First-principles data

Within HISS, the (010) face of ordered GaP0.5Sb0.5 in C2/m, monoclinic (7.3 Å slab) is found to have a theoretical band-gap energy of 0.00 eV.

ordered Sn0.25Ge0.75C in Cm, monoclinic was studied in GGA-PBEsol (remark: doubtful: it relaxed to a cell whose proportions differ from the given one's by over 8%), where its theoretical band-gap energy equals 0.31 eV.

MnP-type NiSi in Pnma, orthorhombic was studied in HSEsol, where its theoretical band-gap energy equals 0.00 eV. When it is measured, the band gap is 0 eV (metallic, no gap).

Within r²SCAN, the (10-10) face of Mg2HfPt3 in P-3m1, trigonal (3.9 Å slab) is found to have a theoretical band-gap energy of 0.00 eV.

Within N12-SX, alpha-UO3 in P-3m1, trigonal is found to have a theoretical band-gap energy of 3.65 eV. In the lab, UO3 (P-3m1) shows a band gap of 2.26 eV (film, UV-vis spectroscopy).

A sheet of NiSe in R-3m (3 layers) was studied in optB86b-vdW, where its theoretical band-gap energy equals 0.00 eV.

The (100) face of stannite CuZn2InS4 in I-42m, tetragonal (13.6 Å slab) was studied in LDA, where its theoretical band-gap energy equals 1.18 eV.

The (100) surface of Zr4Ru in I4/m (11.7 Å film) was studied in rev-vdW-DF2, where its theoretical band-gap energy equals 0.00 eV.

ordered AlAs0.6Sb0.4 in Imm2, orthorhombic was studied in HISS, where its theoretical band-gap energy equals 1.58 eV.

CoPd3Se6 in R-3, rhombohedral was studied in OFR2, where its theoretical band-gap energy equals 0.00 eV.

Within HSE, YNbN2 in P63/mmc is found to have a theoretical band-gap energy of 0.34 eV.

The (10-10) face of Mg2LaAu4Zn in R-3m, rhombohedral (5.2 Å slab) was studied in r2SCAN+D3(BJ), where its theoretical band-gap energy equals 0.00 eV.